HfSnO4 (space group Cmmm, #65), uniaxial strain ε = -1.2% along [100]; PBEsol; calculated smallest direct gap: 2.368 eV
LiBe2SiGe (space group P4/nmm, #129); MACE-MPA-0 (machine-learned potential); volume: 14 Å³/atom
Hf6C5 (space group C2/m, #12); LDA; energy of formation: -1.0 eV/atom
h-BN, (0001)-plane biaxial strain: +1%; LDA; volume: 9 Å³/atom; vs experiment: unstrained BN (P63/mmc): volume 9.04 Å³/atom (diffraction)
BaSrMgTeO6 (space group F-43m, #216); PBE; volume: 13 Å³/atom
ordered Hf0.25Zr0.75O2 (space group C2/m, #12), at 4 GPa; PET-MAD-S 1.6 (machine-learned potential); volume: 11 Å³/atom
K2SnO3 (space group Pnma), +3% biaxial strain in the (100) plane; MACE-MPA-0 (machine-learned potential); volume: 20 Å³/atom; vs experiment: unstrained K2SnO3 (Pnma): volume 17.66 Å³/atom (diffraction)
IrCS4 (space group P2_1/c, #14), uniaxial strain ε = +1.5% along [100]; PBEsol; lattice constant a: 7.041 Å; lattice constant b: 5.663 Å; lattice constant c: 5.696 Å; density: 5.179 g/cm³; mean distance to the nearest neighbour: 1.895 Å; shortest distance from C to its first shell of neighbours: 1.575 Å
La4NiCd (space group F-43m, #216); PBE; energy of formation: -0.3 eV/atom
CrB-type HfAl (space group Cmcm, #63), at 10 GPa; PBE; density of states within about 0.2 eV of the Fermi level: 0.528 states/eV per atom; mean Fermi velocity: 4.984 10⁵ m/s
β-GaSe (space group P6_3/mmc, #194), at 1 GPa; PET-OMAD-S+D3(BJ) (machine-learned potential) (remark: without LO-TO splitting); top optical phonon: 313 cm-1; vs experiment: GaSe (hexagonal layered (beta), P63/mmc) at ambient pressure: highest zone-centre phonon 306.4 cm⁻¹ (single crystal, Raman scattering)
Al2TaNbO8 (space group Cm, #8), (001)-plane biaxial strain: +3.6%; r²SCAN+D3(BJ)-ATM (remark: doubtful); hole mass (harmonic mean over directions): 3.727 m_e